Computed values

Sc3NbO (Pm-3m) was studied in LDA (remark: without LO-TO splitting), where its highest zone-center phonon equals 443 cm-1.

Within r²SCAN, Cu2HgBrCl2I (P1, #1) ((001) in-plane biaxial strain of -0.8%) (remark: without LO-TO splitting) is found to have a highest zone-center phonon of 238 cm-1.

Cs2MoF5 (P4/mmm) (+1.5% biaxial strain in the (001) plane, other dimensions held) was studied in r2SCAN+D3(BJ)-ATM (remark: not the ground state), where its magnetic moment equals 0.4 μB/atom.

Within WC, Co4SiGe (P4/mmm) (remark: doubtful) is found to have a spin polarisation near the Fermi level of -19.06 % and a largest spin moment on one atom of 0.198 μB.

When Ag2GeS3 (Cmc21) is measured, the volume is 22.06 Å³/atom (diffraction). Ag2GeS3 (Cc) was studied in HSE, where its volume equals 23 Å³/atom.

Within r²SCAN, WRu3Co2 (P-6m2, #187) is found to have a density of 12.68 g/cm³, a mean distance to the nearest neighbour of 2.581 Å, a lattice constant a of 2.699 Å, a lattice constant c of 12.55 Å and a mean distance from the W site to its 12 nearest neighbours of 2.702 Å.

As measured, unstrained InSb (F-43m) has a volume of 33.85 Å³/atom (diffraction). zinc-blende InSb (F-43m) (+3.6% uniaxial strain along [110]) was studied in LDA, where its volume equals 34 Å³/atom.

Y2Ir2Cu (Immm, #71) (-4.5% uniaxial deformation along [010], cell otherwise fixed) was studied in GGA-PBEsol (remark: without LO-TO splitting), where its highest zone-center phonon equals 253 cm-1.

Within GGA-PBEsol, ordered FrBr0.75I0.25 (Cmmm, #65) is found to have a shear modulus (Hill average) of 4.95 GPa, a Young's modulus (Hill average) of 13.00 GPa, a Poisson's ratio (Hill average) of 0.313, a longitudinal speed of sound in a polycrystal of 1.897 km/s and a transverse speed of sound in a polycrystal of 0.990 km/s.

Within GGA-PBEsol, ordered AgI0.75Cl0.25 (Pm-3m, #221) is found to have a formation energy of -0.3 eV/atom.

SnBi2Te4 (R-3m, #166) was studied in SCAN+rVV10, where its volume equals 34 Å³/atom.

GaAlS2Se (Cm, #8) ((100) in-plane biaxial strain of -0.5%) was studied in r²SCAN, where its static dielectric constant equals 8.

Within GGA-PBEsol, Ag2SiO3 (P21/c) (remark: without LO-TO splitting) is found to have a highest zone-center phonon of 963 cm-1.

KVI3 (P63/mmc, #194) was studied in r²SCAN (remark: not the ground state), where its volume equals 39 Å³/atom.

infinite-layer LaNiO2 was studied in HSE, where its density of states within about 0.2 eV of the Fermi level equals 0.061 states/eV per atom, its spin polarisation near the Fermi level equals 65.74 % and its largest spin moment on one atom equals 1.012 μB.

Within r²SCAN, Fe7Ga (I4/mmm) (+3% biaxial strain in the (110) plane) is found to have a lowest optical phonon at the zone centre (negative if imaginary) of 145.2 cm⁻¹.